First-principles data

We ran r²SCAN on BaCa2O7Ti2 (I4/mmm) and found that its volume is 12.6 Å³ per atom.

We ran LDA on C5Nb2Ta4 (C2/m) and found that its volume is 11.6 Å³ per atom.

We ran HSE06 on NaNb3O6 (Immm) and found that its formation energy is -2.56 eV per atom.

When the (105) surface of Th5GeS4 (Immm) is calculated with r²SCAN, the work function is 2.62 eV.

When substitutional Si on the P site (SiP) in AlIn3P4 (P-43m) is calculated with r2SCAN, against HSE06's band edges, the defect's acceptor level, above the valence-band top is 0.44 eV and the defect's deepest level, from the nearer band edge is 0.44 eV.

When the (10-10) surface of Li4Pd3Ga (R-3m) is calculated with r²SCAN, the work function is 3.03 eV.

When Co8Hf3Mn (R3m) is calculated with r²SCAN, the calculated band gap is 0.00 eV.

We ran r²SCAN on Hf5N6Sc (R-3m) and found that its density is 12.22 g/cm³, its energy above competing phases is 3 meV/atom, its cohesive energy is 7.36 eV/atom and its states at Fermi level is 0.18 per eV per atom.

We ran the study of a defect in HSE06 (with r2SCAN's lattice and size correction) on Ga on Be's site in ZnBe3Te4 (P-43m) and found that its defect's donor level by HSE06, below the conduction-band bottom is 0.74 eV, its defect's acceptor level by HSE06, above the valence-band top is 1.95 eV and its defect's deepest level by HSE06, from the nearer band edge is 0.74 eV.

We ran r²SCAN on a neutral O-site vacancy (VO) in Ga2In6O8Pt (Fm-3m) and found that its change of the net moment by a vacancy is 0.00 μB.

When Be15CdHg16Te32 (I-4) (shells: Te 5p) is calculated with PBEsol-1/2 on Te 5p, the band gap in PBEsol-1/2 on Te 5p is 1.94 eV.

When the (100) BaO12Sr3Zr4 surface (I4mm) is calculated with band alignment in G0W0 (on r2SCAN's bands) (remark: from the mean of two faces 1.4 eV apart; the crystal distorts in a learned potential), the ionisation energy by G0W0 is 6.04 eV and the electron affinity by G0W0 at the most stable face is 0.68 eV.

When GdIrMg2 (Cmcm) is calculated with r2SCAN+rVV10, the surface energy of the lowest termination of the easiest face is 0.89 J/m² and the work function of the lowest termination of the easiest face is 3.18 eV.

We ran r2SCANh on AuRbTe (Pmma) and found that its volume is 37.1 Å³ per atom. In experiments on AuRbTe (Pmma), the volume is 36.20 Å³/atom (diffraction).

When Cu2ZnSnS4 (I-4) is calculated with r2SCAN+rVV10, the net magnetic moment is 0.00 μB per atom.

When interstitial H in SrPd4Bi2 (P42/mnm) is calculated with r²SCAN, the binding energy of one added H atom is 0.10 eV, the volume that one added H atom takes up is 4.2 Å³ and the change of the cell's net moment with one H atom added is 0.00 μB.

We ran HSE06 on NiO48Rh8Sr7Te8 (P1) (remark: the magnetic order is undecided) and found that its largest atomic moment is 1.67 μB, its magnetisation is 0.12 T and its lead of parallel spins over the best other order is 1 meV per magnetic atom.

When 2H-copper aluminum dioxide (P6_3/mmc) is calculated with PBEsol, the formation energy is -2.11 eV per atom.

When the (100) surface of VCuAl2 (P4/mmm) is calculated with r²SCAN, the surface energy is 1.95 J/m².

When HfNb3 (Immm) is calculated with r²SCAN, the density is 10.01 g/cm³, the energy above competing phases is 45 meV/atom, the cohesive energy is 6.37 eV/atom and the states at Fermi level is 1.42 per eV per atom.

When the (110) BaO3Zn2 surface (Cmc2_1) is calculated with the study of adsorption in HSE06+D4 (starting from r2SCAN's structures), the adsorption energy of H by HSE06+D4 is 0.277 eV.

When Ba6Fe4La2O15 (Cc) is calculated with r2SCAN+U (remark: the magnetic order is undecided), the net magnetic moment is 0.37 μB per atom.

When Bi6MoO12 (R-3) is calculated with DD-RSH-CAM with spin-orbit coupling, the calculated band gap is 2.90 eV.

When ScIn3S6 (R3) is calculated with r2SCAN+rVV10, the density is 4.43 g/cm³, the energy above competing phases is 28 meV/atom and the cohesive energy is 4.15 eV/atom.

When BeCd3S4 (I-42m) is calculated with derived from a search for surface states (r2SCAN) (remark: may differ on a face or cut of like energy), the share of the crystal's semilocal gap that the face keeps is 100 %.

When TiBr4 (P21/c) is calculated with r2SCAN+rVV10, the formation energy is -1.33 eV per atom. When TiBr4 (P21/c) is measured, the formation enthalpy is -618 kJ/mol (SnBr4 type).

We ran r2SCAN+rVV10 on the (010) bismuth(III) azide surface (P-1) and found that its ionization potential is 7.28 eV.

When the (01-12) surface of Mg3TeO6 (R-3) is calculated with r²SCAN, the surface energy is 1.37 J/m².

We ran r²SCAN on the (100) surface of CuZn7Sn8As16 (I-4) and found that its surface energy is 0.68 J/m².

When MgSeTeZn (R3m) is calculated with HSE06, the net magnetic moment is 0.00 μB per atom.

When the (10-17) Hf4InRu5 surface (R-3m) is calculated with r²SCAN, the surface energy is 2.57 J/m².

We ran r²SCAN on Al4Fe3Mn2 (I4/mmm) and found that its volume is 13.0 Å³ per atom.